Relaxed structures from a DFT study of vanadium (V, which isn't a vacancy) on Al's site in AlAs (F-43m)

They can include metastable forms and reference structures, such as a clean host or a free molecule. Learned potentials proposed many of the starting structures, and made any amorphous part.

A periodic cell (Al26As27V, atomic moments summing to 1.8 μB), relaxed in r2SCAN:
54
Lattice="-8.5181 0 8.5181 0 8.5181 8.5181 -8.5181 8.5181 0" pbc="T T T"
Al -2.83 2.833 0.006
Al -2.844 0.016 2.841
Al -0.006 2.835 2.832
Al -2.845 5.683 2.844
Al -8.521 5.665 2.856
As -4.259 4.257 4.26
As -7.098 7.105 4.255
As -9.938 9.942 4.264
Al -5.676 0.015 5.675
Al -8.517 2.833 5.689
Al -11.356 5.678 5.681
Al -5.676 5.683 5.673
Al -8.519 8.514 5.68
Al -11.353 11.361 5.684
Al -5.681 11.354 5.681
As -7.095 4.269 7.093
As -9.937 7.099 7.1
As -4.258 7.104 7.095
As -12.773 9.942 7.099
As -7.1 9.936 7.1
As -9.933 12.785 7.103
Al -5.686 2.836 8.511
Al -14.18 5.665 8.518
Al -8.518 5.675 8.518
Al -2.856 5.667 8.516
Al -11.358 8.514 8.518
Al -5.679 8.513 8.519
Al -8.519 11.354 8.518
V -8.512 16.976 8.524
As -9.943 4.271 9.943
As -12.781 7.106 9.94
As -7.1 7.098 9.937
As -15.623 9.942 9.931
As -9.937 9.936 9.938
As -4.267 9.944 9.937
As -12.789 12.768 9.94
As -7.104 12.785 9.933
As -9.961 15.596 9.959
Al -5.681 5.68 11.357
Al -14.195 8.534 11.36
Al -8.518 8.513 11.359
Al -11.356 11.354 11.357
Al -5.685 11.362 11.354
As -9.941 7.105 12.78
As -12.776 9.948 12.78
As -7.101 9.944 12.773
As -15.616 12.767 12.766
As -9.941 12.767 12.79
As -12.776 15.625 12.777
Al -8.519 5.668 14.181
Al -11.356 8.534 14.2
As -9.928 9.937 15.629
As -12.765 12.765 15.616
As -15.595 15.596 15.595

A periodic cell (Al26As27V, charge +2), relaxed in HSE06:
54
Lattice="-8.5181 0 8.5181 0 8.5181 8.5181 -8.5181 8.5181 0" pbc="T T T"
Al -2.855 2.86 0.059
Al -5.649 5.655 0.055
Al -5.675 2.85 2.844
Al -2.844 5.677 2.847
Al -2.869 0.072 2.869
Al -0.057 2.861 2.857
Al -8.469 5.656 2.869
Al -5.665 8.488 2.853
As -4.259 4.264 4.26
As -7.097 7.109 4.268
As -9.926 9.936 4.282
Al -5.648 0.073 5.648
Al -0.053 5.656 5.649
Al -2.84 2.85 5.673
Al -8.466 2.858 5.665
Al -11.343 5.684 5.692
Al -5.674 5.678 5.672
Al -8.511 8.514 5.699
Al -2.852 8.488 5.666
Al -5.686 11.347 5.688
As -7.105 4.281 7.102
As -9.938 7.105 7.099
As -4.272 7.112 7.095
As -12.751 9.938 7.106
As -7.098 9.942 7.098
As -9.93 12.764 7.105
Al -5.66 2.862 8.456
Al -8.517 5.701 8.517
Al -2.87 5.655 8.46
Al -11.337 8.515 8.525
Al -5.699 8.516 8.514
Al -8.515 11.338 8.52
V -8.509 16.971 8.526
As -9.931 4.283 9.932
As -12.764 7.109 9.941
As -7.1 7.105 9.937
As -15.692 9.897 9.856
As -9.937 9.943 9.938
As -4.282 9.938 9.929
As -12.78 12.772 9.946
As -7.105 12.767 9.934
As -9.934 15.65 9.923
Al -5.69 5.687 11.345
Al -8.523 8.517 11.338
Al -11.349 11.345 11.351
As -9.939 7.111 12.765
As -7.109 9.94 12.756
As -12.777 9.951 12.778
As -15.607 12.773 12.773
As -9.946 12.771 12.781
As -12.775 15.607 12.778
As -12.772 12.773 15.609
As -15.625 15.65 15.626
As -9.851 9.878 15.712

A periodic cell (Al26As27V, charge +1, net moment 1 μB), relaxed in HSE06:
54
Lattice="-8.5181 0 8.5181 0 8.5181 8.5181 -8.5181 8.5181 0" pbc="T T T"
Al -2.837 2.855 0.03
Al -5.655 5.659 0.032
Al -5.676 2.84 2.844
Al -0.032 2.86 2.839
Al -5.683 8.518 2.834
Al -2.86 0.052 2.853
Al -8.498 5.665 2.853
Al -2.849 5.698 2.851
As -4.263 4.27 4.257
As -7.107 7.116 4.251
As -9.927 9.944 4.265
Al -5.664 0.052 5.659
Al -2.845 2.842 5.667
Al -8.499 2.854 5.679
Al -11.349 5.679 5.686
Al -5.675 5.7 5.663
Al -0.031 5.667 5.661
Al -8.516 8.52 5.689
Al -2.84 8.517 5.677
Al -5.683 11.36 5.682
As -7.097 4.291 7.082
As -9.939 7.105 7.097
As -4.267 7.119 7.094
As -12.766 9.946 7.104
As -7.101 9.95 7.095
As -9.941 12.768 7.093
Al -5.682 2.859 8.476
Al -8.52 5.688 8.513
Al -2.868 5.663 8.477
Al -11.347 8.522 8.519
Al -5.695 8.522 8.514
Al -8.519 11.356 8.516
V -8.514 16.969 8.522
As -9.946 4.293 9.945
As -12.776 7.116 9.936
As -7.104 7.103 9.933
As -15.669 9.949 9.878
As -4.271 9.946 9.923
As -9.94 9.951 9.935
As -12.788 12.776 9.93
As -7.099 12.77 9.941
As -9.962 15.612 9.935
Al -5.69 5.682 11.345
Al -8.522 8.523 11.342
Al -11.359 11.359 11.348
As -9.934 7.119 12.776
As -7.115 9.948 12.768
As -12.781 9.953 12.774
As -15.619 12.778 12.772
As -9.942 12.774 12.776
As -12.778 15.612 12.776
As -12.77 12.774 15.617
As -15.599 15.61 15.612
As -9.887 9.934 15.678

A periodic cell (Al26As27V, charge -1, net moment 3 μB), relaxed in HSE06:
54
Lattice="-8.5181 0 8.5181 0 8.5181 8.5181 -8.5181 8.5181 0" pbc="T T T"
Al -5.669 8.52 2.85
As -4.257 4.258 4.261
As -7.097 7.094 4.263
As -9.937 9.941 4.252
Al -5.684 5.672 5.69
Al -8.517 8.518 5.676
Al -11.349 11.354 5.686
As -7.098 4.238 7.101
As -9.937 7.095 7.099
As -4.256 7.094 7.102
As -12.784 9.942 7.098
As -7.095 9.945 7.098
As -9.937 12.793 7.099
V -8.544 0.086 8.495
Al -8.517 5.661 8.519
Al -11.362 8.518 8.519
Al -5.673 8.518 8.52
Al -8.516 11.37 8.52
Al -11.34 14.215 8.548
Al -14.2 11.341 8.554
As -9.934 4.239 9.938
As -12.774 7.095 9.94
As -7.097 7.094 9.939
As -9.939 9.945 9.94
As -4.249 9.938 9.941
As -12.771 12.78 9.929
As -7.095 12.791 9.942
As -9.93 15.615 9.945
As -15.56 9.939 9.997
Al -8.539 14.213 11.348
Al -11.342 17.006 11.348
Al -11.347 5.672 11.351
Al -8.517 8.518 11.362
Al -17 11.342 11.356
Al -11.364 11.36 11.369
Al -5.682 11.352 11.353
Al -14.19 14.184 11.362
As -9.933 7.093 12.777
As -12.778 9.928 12.776
As -7.094 9.938 12.786
As -15.623 12.782 12.783
As -9.929 12.786 12.771
As -12.777 15.622 12.778
Al -11.371 8.517 14.18
Al -14.185 11.36 14.19
Al -8.545 11.352 14.189
Al -17.006 14.214 14.214
Al -11.361 14.185 14.194
Al -14.207 17.007 14.212
As -10.026 9.982 15.525
As -12.784 12.786 15.626
As -15.611 15.617 15.623
Al -11.363 11.353 17.008
Al -14.209 14.215 17.016

A periodic cell (Al26As27V, charge -2, net moment 4 μB), relaxed in HSE06:
54
Lattice="-8.5181 0 8.5181 0 8.5181 8.5181 -8.5181 8.5181 0" pbc="T T T"
As -7.102 7.1 4.248
As -9.936 9.947 4.244
As -4.258 4.266 4.26
Al -5.679 5.697 5.688
Al -8.516 8.522 5.669
Al -11.353 11.348 5.686
As -7.092 4.264 7.098
As -9.945 7.102 7.093
As -4.238 7.1 7.109
As -12.8 9.946 7.099
As -7.086 9.948 7.091
As -9.937 12.784 7.098
Al -8.516 5.678 8.519
Al -11.374 8.521 8.518
Al -5.66 8.523 8.52
Al -8.517 11.362 8.519
Al -14.227 11.346 8.563
Al -11.326 14.208 8.554
As -9.937 4.266 9.945
As -12.796 7.1 9.933
As -7.088 7.104 9.943
As -9.949 9.948 9.945
As -4.233 9.946 9.94
As -12.781 12.776 9.924
As -7.095 12.785 9.939
As -15.603 9.951 9.959
As -9.936 15.581 9.958
Al -14.225 8.548 11.334
Al -16.995 11.346 11.331
Al -8.547 14.201 11.344
Al -11.328 16.994 11.339
Al -11.352 5.697 11.351
Al -8.516 8.523 11.367
Al -5.681 11.346 11.352
Al -11.379 11.362 11.38
Al -14.187 14.177 11.365
As -9.927 7.099 12.787
As -12.775 9.905 12.781
As -7.097 9.945 12.795
As -15.628 12.777 12.769
As -9.928 12.777 12.782
As -12.776 15.63 12.778
Al -11.322 8.539 14.222
Al -14.175 11.364 14.175
Al -8.553 11.359 14.217
Al -17.005 14.206 14.217
Al -11.365 14.175 14.193
Al -14.222 16.991 14.22
As -9.974 9.987 15.571
As -12.775 12.775 15.632
As -15.615 15.581 15.609
V -8.544 8.529 17.017
Al -11.326 11.357 17
Al -14.22 14.207 17.002

A periodic cell (Al26As27V, charge -4), relaxed in HSE06:
54
Lattice="-8.5181 0 8.5181 0 8.5181 8.5181 -8.5181 8.5181 0" pbc="T T T"
Al -5.719 8.53 2.819
As -7.106 7.104 4.248
As -4.255 4.253 4.262
As -9.93 9.934 4.263
Al -11.346 5.667 5.698
Al -5.698 5.687 5.684
Al -8.498 8.512 5.688
Al -11.34 11.331 5.698
As -7.084 4.251 7.083
As -9.922 7.104 7.124
As -4.244 7.09 7.101
As -12.788 9.934 7.107
As -7.078 9.961 7.088
As -9.934 12.786 7.104
V -8.545 0.05 8.498
Al -8.503 5.643 8.531
Al -11.35 8.514 8.534
Al -5.677 8.513 8.509
Al -8.508 11.354 8.525
Al -14.224 11.341 8.573
Al -11.303 14.214 8.56
As -12.794 7.101 9.926
As -7.092 7.114 9.93
As -15.622 9.922 9.937
As -4.24 9.937 9.938
As -12.772 12.787 9.928
As -7.096 12.798 9.936
As -9.892 15.643 9.908
As -9.946 4.248 9.959
As -9.941 9.953 9.96
Al -11.35 5.686 11.343
Al -16.983 11.33 11.346
Al -5.693 11.34 11.342
Al -8.553 14.219 11.324
Al -11.316 16.984 11.34
Al -8.516 8.511 11.367
Al -11.354 11.363 11.377
Al -14.199 14.183 11.352
As -9.937 7.092 12.785
As -12.784 9.928 12.767
As -7.09 9.942 12.785
As -15.625 12.797 12.759
As -9.932 12.802 12.785
As -12.773 15.633 12.784
Al -11.333 8.518 14.204
Al -8.553 11.347 14.2
Al -14.199 11.367 14.174
Al -17 14.206 14.227
Al -14.232 16.982 14.229
As -9.97 9.957 15.577
As -12.789 12.793 15.625
As -15.677 15.644 15.642
Al -11.339 11.352 16.994
Al -14.256 14.227 16.99

A periodic cell (Al26As27V, charge -3, net moment 5 μB), relaxed in HSE06:
54
Lattice="-8.5181 0 8.5181 0 8.5181 8.5181 -8.5181 8.5181 0" pbc="T T T"
As -7.096 7.096 4.243
As -4.259 4.274 4.257
As -9.941 9.944 4.254
Al -2.838 2.85 5.689
Al -5.687 5.686 5.697
Al -8.509 8.514 5.671
As -7.099 4.255 7.109
As -9.94 7.105 7.091
As -4.242 7.098 7.1
As -12.787 9.943 7.09
As -7.096 9.949 7.101
As -9.935 12.799 7.096
V -8.519 0.037 8.518
Al -8.517 5.687 8.518
Al -11.377 8.513 8.519
Al -5.662 8.515 8.514
Al -8.516 11.381 8.518
Al -14.213 11.334 8.555
Al -11.347 14.202 8.554
As -9.936 4.255 9.929
As -12.794 7.098 9.937
As -7.097 7.106 9.942
As -9.94 9.945 9.936
As -4.251 9.942 9.944
As -12.794 12.781 9.933
As -7.1 12.801 9.938
As -9.942 15.587 9.94
As -15.58 9.961 9.981
Al -11.349 5.686 11.341
Al -14.202 8.555 11.339
Al -17.004 11.337 11.333
Al -5.681 11.367 11.347
Al -8.558 14.202 11.345
Al -11.332 16.995 11.333
Al -8.52 8.512 11.369
Al -11.38 11.357 11.364
Al -14.194 14.192 11.365
As -9.938 7.095 12.793
As -12.774 9.923 12.778
As -7.091 9.943 12.786
As -15.618 12.767 12.768
As -9.936 12.767 12.788
As -12.776 15.632 12.774
Al -11.347 8.553 14.219
Al -8.547 11.338 14.223
Al -14.172 11.356 14.194
Al -16.991 14.204 14.211
Al -11.366 14.191 14.194
Al -14.22 16.988 14.223
As -9.976 9.966 15.573
As -12.76 12.776 15.625
As -15.613 15.585 15.619
Al -11.339 11.331 17.001
Al -14.203 14.203 16.998

A periodic cell (Al26As27V, charge -4, net moment 4 μB), relaxed in HSE06:
54
Lattice="-8.5181 0 8.5181 0 8.5181 8.5181 -8.5181 8.5181 0" pbc="T T T"
As -7.089 7.096 4.242
As -4.256 4.271 4.26
As -9.934 9.946 4.256
Al -11.355 5.686 5.684
Al -5.687 5.678 5.696
Al -8.499 8.508 5.669
Al -11.354 11.356 5.687
As -7.102 4.264 7.108
As -9.935 7.122 7.1
As -4.237 7.096 7.096
As -12.787 9.944 7.096
As -7.094 9.949 7.102
As -9.937 12.787 7.097
V -8.532 0.05 8.503
Al -8.516 5.691 8.52
Al -11.377 8.508 8.53
Al -5.658 8.511 8.51
Al -8.514 11.369 8.522
Al -14.218 11.338 8.557
Al -11.342 14.189 8.555
As -9.931 4.262 9.932
As -12.797 7.094 9.943
As -7.102 7.125 9.934
As -9.94 9.947 9.937
As -4.245 9.944 9.943
As -12.795 12.785 9.944
As -7.095 12.79 9.943
As -9.933 15.578 9.939
As -15.583 9.964 9.978
Al -11.345 5.678 11.344
Al -14.207 8.555 11.342
Al -16.998 11.342 11.338
Al -8.553 14.19 11.349
Al -11.322 16.992 11.335
Al -5.684 5.686 11.354
Al -8.529 8.508 11.372
Al -11.372 11.349 11.364
Al -5.679 11.356 11.354
As -9.942 7.095 12.796
As -12.777 9.932 12.775
As -7.098 9.945 12.785
As -15.606 12.78 12.763
As -9.947 12.78 12.789
As -12.778 15.629 12.775
Al -11.347 8.551 14.212
Al -14.181 11.348 14.191
Al -8.551 11.348 14.216
Al -16.997 14.189 14.209
Al -14.228 16.989 14.226
As -9.989 9.985 15.56
As -12.762 12.782 15.61
As -15.619 15.575 15.62
Al -11.338 11.343 17.001
Al -14.207 14.188 16.999

A periodic cell (Al26As27V, charge +2), relaxed in DD-RSH-CAM:
54
Lattice="-8.5181 0 8.5181 0 8.5181 8.5181 -8.5181 8.5181 0" pbc="T T T"
Al -2.852 2.857 0.059
Al -5.649 5.655 0.059
Al -5.675 2.85 2.844
Al -2.844 5.677 2.847
Al -2.869 0.08 2.869
Al -0.058 2.859 2.854
Al -8.466 5.656 2.869
Al -5.666 8.489 2.852
As -4.26 4.265 4.26
As -7.095 7.111 4.269
As -9.925 9.938 4.285
Al -5.649 0.081 5.649
Al -0.057 5.656 5.649
Al -2.84 2.85 5.673
Al -8.466 2.854 5.669
Al -11.342 5.683 5.693
Al -5.674 5.678 5.672
Al -8.511 8.513 5.699
Al -2.85 8.49 5.668
Al -5.685 11.346 5.688
As -7.105 4.282 7.1
As -9.937 7.105 7.1
As -4.274 7.113 7.093
As -12.748 9.94 7.107
As -7.098 9.942 7.098
As -9.93 12.762 7.105
Al -5.663 2.859 8.454
Al -8.517 5.7 8.517
Al -2.87 5.656 8.455
Al -11.337 8.515 8.525
Al -5.698 8.516 8.514
Al -8.515 11.338 8.52
V -8.51 16.97 8.526
As -9.932 4.284 9.933
As -12.763 7.11 9.943
As -7.101 7.105 9.937
As -15.69 9.895 9.858
As -9.938 9.943 9.938
As -4.285 9.94 9.928
As -12.78 12.771 9.945
As -7.105 12.765 9.935
As -9.935 15.647 9.925
Al -5.691 5.686 11.344
Al -8.523 8.517 11.338
Al -11.349 11.344 11.352
As -9.941 7.113 12.765
As -12.777 9.949 12.778
As -7.11 9.942 12.754
As -15.608 12.773 12.774
As -9.944 12.771 12.781
As -12.775 15.607 12.779
As -12.772 12.772 15.61
As -15.622 15.646 15.624
As -9.854 9.877 15.709

A periodic cell (Al26As27V, charge +2, net moment 2 μB), relaxed in DD-RSH-CAM:
54
Lattice="-8.5181 0 8.5181 0 8.5181 8.5181 -8.5181 8.5181 0" pbc="T T T"
Al -2.829 2.844 0.019
Al -5.632 5.654 0.024
Al -0.027 2.848 2.843
Al -5.679 2.863 2.839
Al -2.871 0.061 2.867
Al -8.502 5.669 2.861
As -4.258 4.265 4.259
As -7.102 7.104 4.258
As -9.938 9.945 4.274
Al -5.648 0.06 5.652
Al -8.496 2.844 5.68
Al -2.839 2.861 5.682
Al -11.345 5.685 5.689
Al -5.679 5.694 5.672
Al -0.021 5.67 5.657
Al -8.52 8.529 5.683
Al -5.682 11.358 5.686
As -7.1 4.269 7.093
As -9.933 7.096 7.101
As -4.266 7.107 7.091
As -12.763 9.946 7.103
As -7.104 9.93 7.103
As -9.932 12.78 7.103
Al -5.685 2.85 8.496
Al -8.517 5.691 8.519
Al -2.881 5.659 8.492
Al -11.352 8.528 8.516
Al -5.683 8.529 8.52
Al -8.518 11.366 8.519
V -8.508 16.94 8.524
As -9.938 4.269 9.942
As -12.772 7.106 9.944
As -7.101 7.097 9.935
As -15.635 9.929 9.913
As -9.933 9.93 9.934
As -4.275 9.948 9.934
As -12.791 12.759 9.943
As -7.104 12.78 9.934
As -10.01 15.587 9.976
Al -5.691 5.685 11.348
Al -11.358 5.695 11.363
Al -14.192 8.53 11.364
Al -8.515 8.529 11.353
Al -11.353 11.36 11.351
As -9.936 7.106 12.776
As -12.775 9.942 12.779
As -7.099 9.945 12.763
As -15.609 12.761 12.77
As -9.944 12.76 12.786
As -12.776 15.598 12.777
Al -11.357 8.531 14.195
As -12.759 12.754 15.611
As -15.541 15.579 15.575
As -9.911 9.918 15.651

A periodic cell (Al26As27V, charge +1, net moment 1 μB), relaxed in DD-RSH-CAM:
54
Lattice="-8.5181 0 8.5181 0 8.5181 8.5181 -8.5181 8.5181 0" pbc="T T T"
Al -2.832 2.845 0.018
Al -5.633 5.652 0.025
Al -5.686 2.862 2.836
Al -0.035 2.854 2.839
Al -2.869 0.066 2.858
Al -8.498 5.666 2.862
As -4.261 4.271 4.256
As -7.1 7.117 4.254
As -9.938 9.95 4.272
Al -5.655 0.065 5.654
Al -8.495 2.848 5.676
Al -2.838 2.861 5.679
Al -11.348 5.689 5.688
Al -5.682 5.688 5.667
Al -0.031 5.668 5.651
Al -8.518 8.521 5.683
Al -5.682 11.355 5.683
As -7.105 4.282 7.092
As -9.938 7.113 7.098
As -4.268 7.115 7.082
As -7.101 9.943 7.096
As -12.764 9.955 7.1
As -9.934 12.788 7.104
Al -5.688 2.853 8.491
Al -8.52 5.694 8.516
Al -2.887 5.658 8.486
Al -11.355 8.521 8.518
Al -5.684 8.521 8.512
Al -8.521 11.353 8.516
V -8.511 16.95 8.521
As -9.941 4.282 9.935
As -12.776 7.117 9.945
As -7.102 7.114 9.932
As -15.64 9.944 9.91
As -9.941 9.944 9.934
As -4.28 9.957 9.932
As -12.797 12.771 9.94
As -7.108 12.788 9.927
As -10.009 15.586 9.97
Al -5.693 5.69 11.343
Al -8.524 8.521 11.348
Al -11.358 11.357 11.349
Al -11.361 5.689 11.361
Al -14.194 8.53 11.361
As -9.946 7.118 12.774
As -7.104 9.95 12.758
As -12.778 9.958 12.775
As -15.611 12.773 12.766
As -9.949 12.773 12.785
As -12.779 15.615 12.774
Al -11.362 8.531 14.192
As -9.913 9.933 15.646
As -12.759 12.766 15.608
As -15.546 15.578 15.575

A periodic cell (Al26As27V, charge -1, net moment 3 μB), relaxed in DD-RSH-CAM:
54
Lattice="-8.5181 0 8.5181 0 8.5181 8.5181 -8.5181 8.5181 0" pbc="T T T"
Al -5.663 8.519 2.856
As -4.257 4.258 4.261
As -7.097 7.093 4.263
As -9.938 9.941 4.252
Al -5.684 5.671 5.69
Al -8.517 8.518 5.675
Al -2.861 8.514 5.655
Al -11.35 11.354 5.686
As -7.097 4.239 7.102
As -9.937 7.096 7.1
As -4.256 7.092 7.104
As -12.784 9.942 7.097
As -7.096 9.944 7.099
As -9.938 12.792 7.098
V -8.549 0.097 8.49
Al -8.517 5.662 8.519
Al -11.363 8.518 8.518
Al -5.672 8.517 8.52
Al -8.516 11.371 8.52
Al -14.194 11.345 8.554
Al -11.343 14.208 8.55
As -9.933 4.239 9.939
As -12.774 7.093 9.939
As -7.097 7.095 9.939
As -9.938 9.944 9.938
As -4.248 9.937 9.943
As -12.772 12.781 9.933
As -7.094 12.79 9.942
As -15.542 9.96 10.014
As -9.945 15.598 9.961
Al -11.347 5.671 11.351
Al -8.516 8.518 11.362
Al -17 11.346 11.362
Al -11.362 11.36 11.367
Al -5.681 11.351 11.354
Al -14.191 14.185 11.362
Al -8.54 14.206 11.352
Al -11.346 17.003 11.353
As -9.931 7.091 12.778
As -12.779 9.933 12.776
As -7.092 9.937 12.786
As -15.62 12.782 12.782
As -9.932 12.786 12.772
As -12.777 15.619 12.778
Al -14.188 11.36 14.191
Al -8.542 11.359 14.182
Al -17.003 14.208 14.211
Al -11.36 14.187 14.194
Al -14.202 17.004 14.209
As -10.049 10.008 15.503
As -12.784 12.786 15.623
As -15.595 15.6 15.609
Al -11.37 11.359 17.011
Al -14.203 14.207 17.015

A periodic cell (Al26As27V, charge -2, net moment 2 μB), relaxed in DD-RSH-CAM:
54
Lattice="-8.5181 0 8.5181 0 8.5181 8.5181 -8.5181 8.5181 0" pbc="T T T"
As -9.939 9.949 4.25
As -4.257 4.265 4.265
As -7.089 7.095 4.257
Al -11.349 5.665 5.683
Al -5.674 5.678 5.695
Al -8.522 8.516 5.667
Al -11.345 11.354 5.688
As -7.094 4.252 7.1
As -9.937 7.111 7.098
As -4.24 7.098 7.11
As -12.785 9.943 7.102
As -7.096 9.942 7.093
As -9.935 12.798 7.097
Al -8.524 5.673 8.516
Al -11.361 8.513 8.526
Al -5.662 8.518 8.516
Al -8.526 11.359 8.514
Al -14.204 11.341 8.554
Al -11.337 14.196 8.556
As -9.929 4.256 9.939
As -7.094 7.109 9.931
As -9.941 9.949 9.938
As -4.241 9.938 9.947
As -12.776 12.772 9.94
As -7.094 12.779 9.939
As -12.78 7.095 9.951
As -15.578 9.947 9.976
As -9.942 15.579 9.981
Al -17.006 11.341 11.347
Al -11.336 5.675 11.357
Al -14.197 8.53 11.36
Al -8.53 8.514 11.36
Al -11.356 11.349 11.375
Al -5.674 11.346 11.356
Al -14.191 14.188 11.357
Al -8.534 14.19 11.359
Al -11.338 17 11.356
As -9.932 7.102 12.786
As -12.783 9.925 12.778
As -7.094 9.936 12.781
As -15.616 12.778 12.772
As -9.928 12.789 12.772
As -12.779 15.621 12.787
Al -11.359 8.524 14.184
Al -14.183 11.353 14.192
Al -8.538 11.369 14.179
Al -17.009 14.202 14.205
Al -14.208 17.004 14.214
As -10.043 10.047 15.495
As -12.783 12.787 15.631
As -15.594 15.59 15.615
V -8.599 8.583 16.987
Al -11.355 11.366 17.019
Al -14.202 14.198 17.024

A periodic cell (Al26As27V, charge -4), relaxed in DD-RSH-CAM with forces of up to 0.10 eV/Å left:
54
Lattice="-8.5181 0 8.5181 0 8.5181 8.5181 -8.5181 8.5181 0" pbc="T T T"
As -7.101 7.109 4.245
As -4.253 4.25 4.265
As -9.928 9.935 4.261
Al -11.346 5.664 5.696
Al -5.695 5.684 5.681
Al -8.497 8.509 5.688
Al -11.332 11.334 5.702
As -7.082 4.254 7.087
As -9.923 7.106 7.12
As -4.246 7.094 7.1
As -12.785 9.935 7.106
As -7.077 9.964 7.09
As -9.933 12.797 7.109
Al -8.506 5.644 8.529
Al -11.348 8.51 8.536
Al -5.677 8.507 8.51
Al -8.511 11.354 8.524
Al -14.224 11.332 8.573
Al -11.318 14.211 8.562
As -12.793 7.105 9.933
As -7.092 7.109 9.935
As -15.613 9.925 9.943
As -4.246 9.939 9.94
As -12.776 12.782 9.923
As -7.098 12.806 9.931
As -9.92 15.626 9.93
As -9.945 4.252 9.959
As -9.941 9.957 9.96
Al -11.351 5.682 11.348
Al -14.227 8.542 11.34
Al -16.982 11.326 11.34
Al -5.697 11.346 11.341
Al -8.554 14.217 11.331
Al -11.323 16.988 11.342
Al -8.518 8.506 11.366
Al -11.356 11.362 11.379
Al -14.195 14.178 11.356
As -9.937 7.097 12.785
As -12.781 9.934 12.771
As -7.091 9.943 12.785
As -15.632 12.793 12.76
As -9.924 12.8 12.786
As -12.772 15.636 12.785
Al -11.341 8.524 14.201
Al -8.555 11.344 14.205
Al -14.195 11.365 14.175
Al -16.999 14.205 14.219
Al -14.226 16.986 14.224
As -9.989 9.971 15.561
As -12.785 12.79 15.631
As -15.647 15.628 15.62
V -8.555 8.563 17.006
Al -11.339 11.347 16.995
Al -14.24 14.224 16.99

A periodic cell (Al26As27V, charge -3, net moment 5 μB), relaxed in DD-RSH-CAM:
54
Lattice="-8.5181 0 8.5181 0 8.5181 8.5181 -8.5181 8.5181 0" pbc="T T T"
Al -5.681 2.844 2.836
As -4.259 4.27 4.258
As -7.088 7.096 4.255
As -9.94 9.943 4.26
Al -11.356 5.676 5.679
Al -5.691 5.665 5.697
Al -8.51 8.507 5.673
Al -11.353 11.365 5.685
As -7.106 4.244 7.11
As -9.938 7.107 7.096
As -4.253 7.098 7.095
As -12.779 9.941 7.094
As -7.1 9.949 7.099
As -9.939 12.798 7.096
V -8.538 0.101 8.498
Al -8.519 5.682 8.517
Al -11.364 8.507 8.525
Al -5.672 8.509 8.511
Al -14.195 11.336 8.549
Al -2.844 11.342 8.497
Al -8.518 11.373 8.518
Al -11.352 14.199 8.547
As -9.926 4.245 9.93
As -12.778 7.095 9.947
As -7.1 7.107 9.936
As -9.936 9.948 9.936
As -4.256 9.938 9.944
As -12.777 12.782 9.937
As -7.097 12.794 9.94
As -15.539 9.967 10.019
As -9.945 15.598 9.953
Al -11.338 5.665 11.347
Al -11.341 17.002 11.35
Al -5.68 5.678 11.359
Al -14.176 8.529 11.375
Al -8.524 8.506 11.365
Al -17.006 11.338 11.361
Al -11.362 11.345 11.366
Al -8.543 14.2 11.356
As -9.94 7.096 12.786
As -12.777 9.933 12.777
As -7.092 9.939 12.779
As -15.616 12.781 12.778
As -9.932 12.785 12.775
As -12.777 15.621 12.776
Al -11.378 8.527 14.178
Al -14.186 11.346 14.195
Al -8.541 11.345 14.188
Al -17.003 14.2 14.204
Al -14.208 17 14.21
As -10.041 10.002 15.51
As -12.776 12.783 15.623
As -15.598 15.596 15.613
Al -14.195 14.197 17.015

A periodic cell (Al26As27V, charge -4, net moment 4 μB), relaxed in DD-RSH-CAM:
54
Lattice="-8.5181 0 8.5181 0 8.5181 8.5181 -8.5181 8.5181 0" pbc="T T T"
As -4.256 4.267 4.261
As -7.083 7.096 4.253
As -9.933 9.943 4.263
Al -11.354 5.679 5.683
Al -5.69 5.662 5.7
Al -8.5 8.502 5.676
Al -11.347 11.356 5.689
As -7.107 4.254 7.11
As -9.94 7.116 7.098
As -4.247 7.097 7.096
As -12.78 9.941 7.098
As -7.091 9.958 7.092
As -9.936 12.795 7.101
V -8.556 0.11 8.48
Al -8.518 5.687 8.518
Al -11.364 8.502 8.532
Al -5.673 8.505 8.504
Al -14.204 11.335 8.549
Al -8.517 11.36 8.518
Al -11.344 14.19 8.549
As -9.924 4.254 9.931
As -7.098 7.117 9.935
As -4.255 9.936 9.943
As -9.944 9.955 9.945
As -12.783 12.785 9.937
As -7.097 12.789 9.939
As -9.932 15.591 9.95
As -12.782 7.093 9.951
As -15.549 9.964 10.01
Al -11.335 5.662 11.349
Al -11.327 16.999 11.344
Al -5.682 5.681 11.357
Al -14.184 8.528 11.37
Al -8.531 8.502 11.365
Al -17.004 11.336 11.357
Al -11.364 11.348 11.372
Al -5.683 11.353 11.355
Al -8.537 14.191 11.355
As -9.939 7.096 12.79
As -12.779 9.931 12.775
As -7.095 9.938 12.778
As -15.615 12.788 12.77
As -9.933 12.794 12.779
As -12.776 15.632 12.776
Al -11.374 8.521 14.178
Al -14.184 11.349 14.189
Al -8.539 11.351 14.186
Al -17.003 14.19 14.208
Al -14.219 16.995 14.219
As -10.052 10.024 15.496
As -12.774 12.789 15.623
As -15.606 15.588 15.623
Al -11.361 11.346 17.018
Al -14.201 14.187 17.016
